Calculated properties

monoclinic Ag6Al5Zn (space group C2/m)
functional: DFT (r2SCAN)
silver 4d occupation number per atom: 9.8
occupied Ag 4d band centre relative to EF: -6.01 eV
zinc 3d occupation number per atom: 10
occupied Zn 3d band centre relative to EF: -8.16 eV
aluminum 3p occupation number per atom: 2.6
occupied Al 3p band centre relative to EF: -4.18 eV

orthorhombic AgAsS3 (space group Pnma)
functional: r2SCAN+rVV10 shifted to the HSE06 gap
refractive index for 589 nm light polarised parallel to the a-axis: 2.89
index of refraction for b-polarized light (589 nm): 3.10
real part of the refractive index for E ∥ c at 589 nm: 2.79

monoclinic Ge2S3Sc6Se (space group C2/m)
functional: DFT (r2SCAN)
germanium electric field gradient (Vzz): -0.99 ×10²¹ V/m²
(Vxx − Vyy)/Vzz at the Ge site: 0.40
magnitude of e²qQ/h at the Ge site: 4.68 MHz
highest nuclear quadrupole resonance frequency of germanium: 0.769 MHz
selenium electric field gradient (Vzz): 1.83 ×10²¹ V/m²
(Vxx − Vyy)/Vzz at the Se site: 0.63

monoclinic Br5PSr4 (space group C2/m)
functional: r2SCAN+rVV10
m*_DOS (electrons): 0.87 m₀
NC (300 K): 2e+19 cm^-3
spacing of the two lowest CBs: 0.47 eV
effective mass of holes: 1.3 m₀
hole DOS effective mass: 2.4 m₀
effective DOS Nv (T = 300 K): 9.6e+19 cm^-3

hexagonal AgAl6Ti (space group P-6m2)
functional: DFT (r2SCAN)
ΔEf: -0.12 eV per atom

orthorhombic In3Nb12Zn (space group Pmmm)
functional: DFT (r2SCAN)
absorptive part of the interband relative permittivity at 3 eV: 20
absorptive part of the interband relative permittivity at 5 eV: 9.0

orthorhombic Ba2GaLaTe5 (space group Cmc21)
functional: hybrid DFT (HSE06)
computed lowest direct bandgap: 1.02 eV
computed energy gap including spin-orbit interaction: 0.78 eV
computed Eg^dir (with SOC): 0.78 eV

rhombohedral AgAl2MgY4 (space group R-3m)
functional: DFT (r2SCAN)
yttrium 4d occupation number per atom: 2.2
occupied Y 4d band centre relative to EF: -1.74 eV
silver 4d occupation number per atom: 9.7
occupied Ag 4d band centre relative to EF: -5.19 eV
aluminum 3p occupation number per atom: 2.7
occupied Al 3p band centre relative to EF: -1.79 eV

trigonal AgCrIO6 (space group P-31c)
functional: hybrid DFT (HSE06)
computed bandgap: 0.00 eV

rhombohedral Cr8CuFe2NiS16 (space group R3m)
functional: DFT (r2SCAN)
convex hull distance ΔE_hull: 0.0 meV per atom
E_coh: 4.25 eV per atom
mass per unit volume: 3.98 g cm⁻³

monoclinic Ca2NiO6Rh (space group P21/c)
functional: r2SCAN+U
ΔEf: -1.92 eV per atom

alpha-AlF3
functional: DFT (r2SCAN)
incompressibility: 47 GPa
measured: bulk modulus 53.06 GPa (powder, 295 K, diamond-anvil X-ray diffraction)